First-principles data

PBE run on MnVBi2 (11-20) [P-3m1], thickness t = 6.3 Å finished: ⟨d_NN⟩ = 2.765 angstrom, geometric slab thickness excluding atomic radii = 4.319 angstrom, separation of the closest pair of atoms = 2.667 angstrom
optB88-vdW run on Hf2ZrS6 [C2/m], sheet, 1 layer finished: ionization potential = 6.78 eV
PBE run on HfSSe, neutral missing Hf atom (v_{Hf}) in a sheet, 36-atom supercell finished: thickness t measured between outermost atomic centres = 3.136 angstrom, average nearest-neighbor outward relaxation at the defect site = 0.146 angstrom, maximum displacement of a host atom from its unrelaxed position = 0.280 angstrom
LDA run on thallium iodide (TlI) [I4/mmm], neutral missing Tl atom (v_{Tl}), +1% biaxial (001) strain, 32-atom supercell, I-rich conditions (remark: doubtful: it includes the strain energy of another functional's geometry) finished: defect formation energy = 0.22 eV
SevenNet-l3i5 (machine-learned potential) run on Mg2SiGeO6 [Cm] finished: elastic Debye temperature θ_D = 639.9 K
r2SCAN run on Fe2AlB2 [Cmmm] finished: net magnetization = 0.59 μB per atom; vs experiment: saturation moment per atom = 0.5 μB (orthorhombic AlFe2B2 type, powder, SQUID magnetometry)
PBEsol run on Cu3TaSe3S [R3m] finished: harmonic mean of the directional hole effective masses = 0.579 m_e, ΔH_mix relative to Cu3TaS4 (P-43m) and Cu3TaSe4 (P-43m) = -2.791 meV/atom
WC run on ordered In0.5Ga0.5S [P6_3mc], two-dimensional (2D) nanosheet, number of layers: 1 finished: calculated energy gap = 1.92 eV
SevenNet-l3i5+D3(BJ) (machine-learned potential) run on NaLiO [F-43m] (remark: doubtful: the cell and its end members may not have kept one structure) finished: ΔH_mix relative to Na2O (Fm-3m) and Li2O (Fm-3m) = 137.1 meV/atom
revPBE run on B2 YAu (110), thickness t = 10.2 Å finished: workfunction = 3.19 eV
LDA run on CdZn5S2O4 [P3m1] (remark: doubtful) finished: G_VRH = 32.70 GPa, Young's modulus E in the Hill approximation = 89.63 GPa, C11 = 158.0 GPa, C12 = 87.47 GPa, C13 = 88.92 GPa, C33 = 195.9 GPa
PBE run on LiBSe2 (11-20) [P3m1], thickness t = 7.0 Å finished: electron affinity = 3.40 eV
MACE-MPA-0 (machine-learned potential) run on MgCdZn2O4 [I4/mmm] (remark: doubtful: the cell and its end members may not have kept one structure) finished: ΔH_mix relative to MgZnO2 (P4/mmm) and CdZnO2 (P4/mmm) = 18.33 meV/atom
PBE+D3(BJ) run on Li2Mg (100) [Cmcm], thickness t = 12.2 Å finished: calculated energy gap = 0.00 eV
PBE run on bismuth sulfoiodide (BiSI) [Pnma], (010) surface plane, thickness t = 4.2 Å finished: ionization potential = 6.35 eV; vs experiment: BiSI (Pnma): ionisation energy = 6.1 eV (approximate, BiOI contamination on sample surface)
RPBE run on BaAl4 [I4/mmm] (remark: doubtful: it includes the strain energy of another functional's geometry) finished: formation energy per atom = -0.22 eV atom⁻¹; vs experiment: formation enthalpy = -28 kcal/mol (298 K)